Calculated properties

Within r²SCAN+rVV10, Rb2Ni2PtSe4 in Fmmm is found to have a Se 4p orbital occupancy per atom of 4.6 and a VBM-referenced center of mass of the occupied Se 4p partial DOS of -3.49 eV. BiBO3 in R3m, no. 160 was studied in DFT (r2SCAN), where its valence-band separation E_v1 − E_v2 equals 1.09 eV. Sn4AuPd3Ba2 in P-4m2, no. 115 was studied in DFT (r2SCAN), where its Ba 5p orbital occupancy per atom equals 6.0, its Ba 5p-band center vs. E_F (occupied states) equals -13.47 eV, its Pd 4d orbital occupancy per atom equals 9.4, its Pd 4d-band center vs. E_F (occupied states) equals -3.06 eV, its Au 5d orbital occupancy per atom equals 9.7 and its Au 5d-band center vs. E_F (occupied states) equals -4.89 eV. Within r²SCAN+rVV10, TlNa2AsBr6 in R3, no. 146 is found to have a nearest-neighbour bond length d(As–Br) of 2.64 Å, a nearest-neighbour bond length d(Na–Br) of 2.89 Å and a nearest-neighbour bond length d(Tl–Br) of 3.17 Å. Within r²SCAN+rVV10, LaBa5S6 in C2/m, no. 12 is found to have a 400–700 nm absorption cross section per volume of a sphere in water in the small-particle limit of 0.60 μm²/μm³ and a 700–1350 nm absorption cross section per volume of a sphere in water in the small-particle limit of 8.6 μm²/μm³. Within r²SCAN+U, PuCl3 in P6_3/m, no. 176 is found to have a mean atomic volume of 25.6 Å^3/atom. Experimentally, it has a volume of 24.99 Å³/atom (diffraction). TlNa2K3Cl6 in C2/m, no. 12 was studied in r²SCAN+rVV10, where its valence-band separation E_v1 − E_v2 equals 1.06 eV. C10H8N2 in P2_1/c, no. 14 was studied in r²SCAN+rVV10, where its calculated min. direct gap equals 3.29 eV. PbMgS2O8 in C2/m, no. 12 was studied in r²SCAN shifted to the HSE06 gap, where its direct absorption onset at α = 1 μm⁻¹ equals 6.56 eV, its calculated energy difference ΔE (absorption onset minus band gap) equals 0.33 eV, its direct absorption onset at α = 10 μm⁻¹ equals 6.62 eV, its 589 nm absorption coefficient due to k-conserving transitions equals 0.00 per μm and its ideal solar cell efficiency η (thickness L = 0.5 μm, direct absorption) equals 0.0 %. Within hybrid DFT (HSE06), Mn2FeTi3P6O24 in R3, no. 146 is found to have a calculated electronic band gap of 1.09 eV. PtP2O7 in P21/c was studied in DFT (r2SCAN), where its m_e* along c equals 0.52 m_0 and its b-axis electron effective mass equals 0.75 m_0. Within r²SCAN+rVV10, TmTb2K3Se6 in C2/m, no. 12 is found to have a nearest-neighbour bond length d(Tm–Se) of 2.84 Å, a nearest-neighbour bond length d(Tb–Se) of 2.88 Å and a nearest-neighbour bond length d(K–Se) of 3.25 Å.